DFT results

| Formula | Space group | Case | Theory | Remark | Mean atomic volume [Å^3/atom] | lab value |
|---|---|---|---|---|---|---|
| FeRuSr2O6 | C2/m, monoclinic | under uniaxial strain of +0.5% in the [100] direction | DFT-HSE06 | - | 12.0 | - |
| Chevrel-phase Mo3Se4 | - | - | MACE-MPA-0 (machine-learned potential) | - | 22.4 | volume = 21.06 Å³/atom (diffraction) |
| Cd2PbSe2Te | Immm, orthorhombic | - | DFT-PBEsol | - | 25.9 | - |
| Al7InAs7P | Cm, monoclinic | at 4 gigapascals | DFT-r2SCAN | - | 22.1 | - |
| Ni6FeZr | P4/mmm, tetragonal | - | EAM (force field) | - | 11.7 | - |
| TaMnNiRh | I-4m2 | +0.75% uniaxial strain along [001] | PET-OMat-S (machine-learned potential) | - | 13.9 | - |
| C7H8Se | P21, monoclinic | at 1 gigapascals | r2SCAN+D3(BJ)+SOC | - | 9.7 | - |
| CoMnGe | I4mm, tetragonal | - | DFT-r2SCAN | doubtful: it relaxed to a cell whose proportions differ from the given one's by over 8% | 13.2 | - |
| TaLiO3 | Pnma, orthorhombic | at 12 gigapascals | DFT-r2SCAN | - | 8.5 | TaLiO3 (R3c) at ambient pressure: volume = 10.56 Å³/atom (diffraction) |
| IrHf5 | C2/m, monoclinic | - | DFT-HSE06 | - | 20.9 | - |
| Cu4Al3 | C2/m | - | PET-MAD-S 1.6 (machine-learned potential) | doubtful: it relaxed to a cell whose proportions differ from the given one's by over 8% | 12.9 | - |
| Nb6WTa5 | Immm, orthorhombic | - | DFT-r2SCAN | - | 17.8 | - |